First-principles data

Q: What does PBE give for cubic PdFe (space group Pm3̄m, no. 221) (remark: not the ground state)?
A: The net moment is 1.74 μB per atom.
Experiment gives PdFe (disordered fcc, Fm-3m) a saturation moment per atom of 1.5 μB (298 K, atomically disordered).

Q: What does PBEsol give for trigonal Nb₃CS₂ (space group P3̄m1, no. 164)?
A: The density of states within about 0.4 eV of the Fermi level is 0.708 states/eV per atom.

Q: What does PBE give for orthorhombic TiTaCoAl (space group Pmmm, no. 47) (shear strain of +1.12% between the [001] and [100] directions)?
A: The density of states within about 0.2 eV of the Fermi level is 1.045 states/eV per atom, the mean Fermi velocity is 3.391 10⁵ m/s, the energy relative to the unstrained cell is 0.290 meV/atom and the shear stress is 0.563 GPa.

Task: estimate the r2SCAN result for orthorhombic PdSn ((100)-plane biaxial strain: -1%).
Answer: volume 19.4 Å³ per atom
In experiments on unstrained PdSn (Pnma), the volume is 18.74 Å³/atom (diffraction).

Task: estimate the PET-MAD-S 1.6 (machine-learned potential) result for TiPtSi (space group Pnma) (-3% biaxial strain in the (001) plane).
Answer: lowest optical phonon at the zone centre (negative if imaginary) 79.11 cm⁻¹

Task: estimate the r2SCAN result for tetragonal Na₂La₂Mn₃O₁₀ (space group I4/mmm, no. 139).
Answer: net moment 0.53 μB per atom

Task: estimate the PBEsol result for TaMnB2 (space group Amm2) (-0.75% biaxial strain in the (010) plane).
Answer: density of states within about 0.2 eV of the Fermi level 0.539 states/eV per atom, mean Fermi velocity 3.096 10⁵ m/s, spin polarisation near the Fermi level 34.34 %, largest spin moment on one atom 1.625 μB, energy relative to the unstrained cell 1.902 meV/atom and mean in-plane stress, positive in tension -3.954 GPa

Q: What does PBEsol+SOC give for cubic VZr (space group Pm3̄m, no. 221) (+2.4% strain applied along the [001] axis)?
A: The density of states within about 0.4 eV of the Fermi level is 1.319 states/eV per atom and the largest spin moment on one atom is 1.783 μB.